Simulation summary

NbAu [Cmme] was studied in PBEsol, where its formation energy equals -0.14 eV/atom.
Al2B [R-3m] was studied in OFR2, where its formation energy equals 0.04 eV/atom.
trigonal MgSb₂O₆ [P3̄1m] was studied in PBEsol (remark: doubtful: two programs disagree under PBEsol), where its formation energy equals -1.75 eV/atom. Measurements on MgSb2O6 (bystromite (tetragonal), P42/mnm) find a formation enthalpy of -1743 kJ/mol, or -2.007 eV/atom (powder, 298.15 K, high-temperature oxide melt solution calorimetry).
Within r2SCAN, tetragonal Ti₂LiAs₃ [P4̄m2] is found to have a formation energy of -0.72 eV/atom.
Within MS1, tetragonal NiPt₂CoFe₂ [P4mm] (remark: doubtful: it includes the strain energy of another functional's geometry) is found to have a formation energy of -0.21 eV/atom.
Within HSE06, In2AlNAs2 [I-4m2] is found to have a formation energy of -0.16 eV/atom.
LaCu2BiO2S2 [P4mm] was studied in PBEsol, where its formation energy equals -1.42 eV/atom.
monoclinic WMoMg₂Se₈ [C2] was studied in vdW-DF-cx, where its formation energy equals -0.48 eV/atom.
monoclinic Ta₆C₅ [C2/m] was studied in HSE06, where its formation energy equals -0.79 eV/atom.
Within r2SCAN, Hf2Mn [I4/mmm] is found to have a formation energy of 0.07 eV/atom.
Within PET-OMAD-S+D3(BJ) (machine-learned potential), tetragonal Zn₄PbSSe₄ [I4̄m2] is found to have a formation energy of -0.53 eV/atom.
Within MACE-MPA-0 (machine-learned potential), MgPbZnSe3 [P3m1] is found to have a formation energy of -0.76 eV/atom.
Within r2SCAN, rhombohedral AgPdSr₂ [R3m] is found to have a formation energy of -0.38 eV/atom.
Within WC, hexagonal AlPt₂Sc [P6₃/mmc] (remark: doubtful: it includes the strain energy of another functional's geometry) is found to have a formation energy of -1.16 eV/atom.
Within SevenNet-l3i5 (machine-learned potential), K3RbAu2P2 [Pm] is found to have a formation energy of -0.51 eV/atom.
orthorhombic Sn₄SSe₂Te [Pmm2] was studied in HSE06, where its formation energy equals -0.33 eV/atom.
Cd3Hg2ZnS6 [P3m1] was studied in PET-OMAD-S (machine-learned potential), where its formation energy equals -0.50 eV/atom.
Within optB88-vdW, trigonal Al₃Ga₂InAs₆ [P3m1] is found to have a formation energy of -0.44 eV/atom.
Within LDA, Zr2SSe3 [C2/m] (remark: doubtful: it includes the strain energy of another functional's geometry) is found to have a formation energy of -1.47 eV/atom.
La3GaO [Pm-3m] was studied in mBEEF, where its formation energy equals -1.49 eV/atom.
Within SCAN+rVV10, orthorhombic PtRhMoTa [Pmmm] is found to have a formation energy of -0.61 eV/atom.
rhombohedral InRbO₂ [R3m] was studied in TM, where its formation energy equals -1.66 eV/atom.
trigonal SnPtS₂Te₂ [P3m1] was studied in LDA (remark: doubtful: it relaxed to a cell whose proportions differ from the given one's by over 8%), where its formation energy equals -0.40 eV/atom.
Within PBEsol, monoclinic InCu₃Y₂ [Cm] is found to have a formation energy of -0.30 eV/atom.